According to r2SCAN+rVV10, tetragonal BiFeO3 [P4mm] (under uniaxial strain of -1.5% in the [100] direction) (remark: doubtful) has a hole mass (harmonic mean over directions) of 1.360 m_e.

According to PET-OMat-S (machine-learned potential), tetragonal YOF has a volume of 13.6 Å³ per atom. Experiment gives YOF (R-3m) a volume of 13.10 Å³/atom (diffraction).

At the HSE06 level, rhombohedral KNaSrCaI6 [R3] (under uniaxial strain of -2% in the [11-20] direction) shows a calculated smallest direct gap of 5.241 eV.

According to r²SCAN, monoclinic ordered Zr2Te2.5S0.5 [C2/m] ((010) in-plane biaxial strain of +3%) has a density of states within about 0.2 eV of the Fermi level of 0.335 states/eV per atom, an energy relative to the unstrained cell of 15.11 meV/atom and a mean in-plane stress, positive in tension of 2.784 GPa.

According to WC, cubic WGaBr6 [F-43m] has a density of states within about 0.2 eV of the Fermi level of 0.803 states/eV per atom.

According to r2SCAN+rVV10, Os4Pt5 [I4/mmm] has a density of states within about 0.2 eV of the Fermi level of 0.901 states/eV per atom.

According to HSE06, monoclinic Mg2V3O8 [C2/m] ((001) in-plane biaxial strain of +1.5%) has a net moment of 0.08 μB per atom.

At the HSE06 level, orthorhombic MgHg2Zn3Te6 [Pmm2] shows an energy of formation of -0.56 eV per atom.

According to r²SCAN, tetragonal Ir5Pt3 [I-4m2] has a volume of 14.7 Å³ per atom.

At the PET-MAD-S 1.6 (machine-learned potential) level, trigonal LiCaLuF6 [P3] shows a lowest optical phonon at the zone centre (negative if imaginary) of 137.3 cm⁻¹.

At the PBEsol level, tetragonal Ta4Rh5P5 [I-4] (P = 4 GPa) shows a volume of 16.7 Å³ per atom.

According to LDA, monoclinic Sc2FeRu3C2P2 [Cm] ((100) in-plane biaxial strain of -1.6%) has a density of states within about 0.2 eV of the Fermi level of 0.414 states/eV per atom.

According to HSE06, YGaI2Cl2 [P-1] (-2% biaxial strain in the (001) plane) (remark: doubtful) has a mean electron mass of 1.16 electron masses.

According to HSE06, Ta6PdPt [Pm-3] has a density of states within about 0.2 eV of the Fermi level of 0.705 states/eV per atom.

At the r²SCAN level, tetragonal PdCu2Al3 [P4/mmm] ((001) in-plane biaxial strain of +1.6%) shows a lattice constant a of 3.099 Å, a lattice constant c of 8.476 Å, a density of 6.417 g/cm³, a mean distance to the nearest neighbour of 2.599 Å, a shortest distance from Al to its first shell of neighbours of 2.580 Å and a longest distance from Al to its first shell of neighbours of 3.099 Å.

According to WC, ScF3 [P63/mmc] has a calculated smallest direct gap of 5.092 eV.